First-principles data

Within PBEsol, for the best-conducting or the mean polarisation, orthorhombic KNb3O7 (Pmmm) (wavelength: 633, thickness: 200) is found to have an energy of the lowest-lying plasmon mode for the most conducting or the mean polarization of 2.27 eV.
hexagonal Pb2SbCl (P63/mmc) was studied in r²SCAN+rVV10, where its net magnetic moment μ equals 0.00 μB per atom.
Within r²SCAN, cubic NbNiAl (F-43m) is found to have a ρ_calc of 6.25 g/cm3, an E_compound − E_competing phases of 95 meV atom⁻¹ and a cohesive energy of 5.30 eV atom⁻¹.
Within r²SCAN, delafossite copper indium oxide is found to have a volume of 13.7 Å³ per atom. In experiments on CuInO2 (R-3m), the volume is 13.60 Å³/atom (diffraction).
orthorhombic Y2Ti3O9 (Pna21) was studied in r²SCAN, where its volume equals 12.0 Å³ per atom.
Sc2HfSe4 (P2/c) (wavelength: 633, thickness: 200) was studied in r²SCAN+rVV10, from the optical spectrum, where its plasma frequency of the Drude term equals 3.65 eV.
Within r²SCAN, orthorhombic sodium trifluoroberyllate (C2221) is found to have an ion-clamped dielectric constant of 1.86.
Within HSE, tetragonal K2NbSbO6 (I4/mmm) is found to have a calculated minimum direct band gap of 3.81 eV and a ρ_calc of 5.17 g/cm3.